MACE-MPA-0 (machine-learned potential) predicts that barium dioxide (BaO2) (space group Cmmm) (remark: doubtful: it relaxed to a cell whose proportions differ from the given one's by over 8%) has an atomic volume of 19.3 Å³/atom. Experimentally, BaO2 (I4/mmm) has a volume of 16.33 Å³/atom (diffraction). GFN1-xTB (tight binding) predicts that ordered W0.75Mo0.25S0.75Se1.25 (space group Cm) ((100) plane strained biaxially by +0.8%) has an atomic volume of 18.5 Å³/atom. MACE-MPA-0 (machine-learned potential) predicts that Ge3STe2 (space group I4/mmm) has an atomic volume of 24.8 Å³/atom. MACE-MPA-0 (machine-learned potential) predicts that calcium titanium trioxide (CaTiO3) (space group Amm2) has an atomic volume of 12.0 Å³/atom. Experiment gives CaTiO3 (Pnma) a volume of 11.17 Å³/atom (diffraction). SevenNet-l3i5 (machine-learned potential) gives ordered Sn1.5GeSi0.5N4 (space group Pm) (uniaxially strained by +0.75% along [100]) an atomic volume of 14.4 Å³/atom. DFT-PBEsol predicts that nickel tungsten oxide (NiWO4) (space group P2/c) (uniaxially strained by +2% along [100]) (remark: not the ground state) has an atomic volume of 10.5 Å³/atom. When unstrained NiWO4 (P2/c) is measured, the volume is 10.65 Å³/atom (diffraction). DFT-PBE gives chalcopyrite copper indium ditelluride an atomic volume of 31.3 Å³/atom. In the lab, it shows a volume of 29.33 Å³/atom (diffraction). DFT (LDA) gives Fe2PtMn9 (space group P4/mmm) (uniaxially strained by -3% along [100]) an atomic volume of 10.3 Å³/atom. MEAM (force field) gives MnFeNi (space group P3m1) (uniaxially strained by -2.25% along [0001]) an atomic volume of 11.6 Å³/atom. DFT-PBEsol gives Al2GaNSb2 (space group P3m1) an atomic volume of 22.7 Å³/atom. DFT-PBE gives double perovskite Ba2MnMoO6 an atomic volume of 13.8 Å³/atom. Experiment gives Ba2MnMoO6 (Fm-3m) a volume of 13.62 Å³/atom (diffraction). DFT (LDA) gives high quartz (silicon(IV) oxide) an atomic volume of 13.4 Å³/atom. In experiments on it, the volume is 13.23 Å³/atom (diffraction). DFT-PBE predicts that ScNi5 (space group P6/mmm) (-1.6% uniaxial strain along [0001]) has an atomic volume of 12.8 Å³/atom. When unstrained ScNi5 (P6/mmm) is measured, the volume is 12.34 Å³/atom (diffraction). DFT-PBEsol predicts that tungsten mononitride (WN) (space group P6_3/mmc) has an atomic volume of 10.0 Å³/atom. As measured, WN (P-6m2) has a volume of 10.23 Å³/atom (diffraction). DFT-PBE predicts that NbZrO4 (space group P-4m2) ((001) plane strained biaxially by +2.4%) has an atomic volume of 11.6 Å³/atom. DFT-PBEsol gives LiAlHf2O6 (space group P4/mmm) an atomic volume of 12.8 Å³/atom. SevenNet-0+D3(BJ) (machine-learned potential) gives YSi2NbO8 (space group I-4) (+0.75% biaxial strain in the (100) plane) an atomic volume of 10.2 Å³/atom. PBE+U gives Mn2SnO4 (space group Imma) an atomic volume of 13.1 Å³/atom. PET-OMat-S (machine-learned potential) predicts that HfTiN (space group Pmn2_1) (uniaxially strained by -0.8% along [010]) has an atomic volume of 14.0 Å³/atom. MACE-MPA-0 (machine-learned potential) predicts that Pb3SnNb2O9 (space group P4/mmm) has an atomic volume of 14.0 Å³/atom. DFT-PBE gives Ba3Pb3V4S16 (space group C2/m) an atomic volume of 26.8 Å³/atom. Stillinger-Weber (force field) gives Zn3S2Se (space group Imm2) ((010) plane strained biaxially by -1%) an atomic volume of 20.8 Å³/atom. PET-MAD-S 1.6 (machine-learned potential) gives SrPbNb2O6 (space group P4/mmm) (uniaxially strained by +1% along [001]) an atomic volume of 13.3 Å³/atom. PET-OMat-S (machine-learned potential) predicts that SnGeSiS6 (space group Cc) (P = 3 GPa) has an atomic volume of 22.8 Å³/atom. DFT-r2SCAN predicts that CuAu-ordered Ga0.5Al0.5N has an atomic volume of 10.9 Å³/atom. DFT-PBEsol gives RuSe2 (space group Pnnm) (-1.6% uniaxial strain along [010]) an atomic volume of 17.8 Å³/atom. Measurements on unstrained RuSe2 (Pa-3) find a volume of 17.42 Å³/atom (diffraction). DFT-PBEsol gives diamond (carbon) ((111) plane strained biaxially by -1.5%) an atomic volume of 5.5 Å³/atom. Experimentally, unstrained C (Fd-3m) has a volume of 5.67 Å³/atom (293 K, diffraction). PET-OMAD-S (machine-learned potential) predicts that ordered Ge0.25Si0.75O2 (space group Cmmm) has an atomic volume of 8.2 Å³/atom. DFT-PBE gives Sn2CSi (space group R3m) ((0001) plane strained biaxially by -0.5%) an atomic volume of 21.7 Å³/atom. DFT-PBEsol predicts that Ga2AlP3 (space group P3m1) (P3m1 order with 33% unlike pairs) has an atomic volume of 20.2 Å³/atom. DFT-PBEsol predicts that Ba2TiVS6 (space group P-3m1) ((0001) plane strained biaxially by +0.75%) has an atomic volume of 21.7 Å³/atom. PET-OMat-S (machine-learned potential) predicts that IrNi2Si6 (space group I4/mmm) (P = 4.5 GPa) has an atomic volume of 13.7 Å³/atom.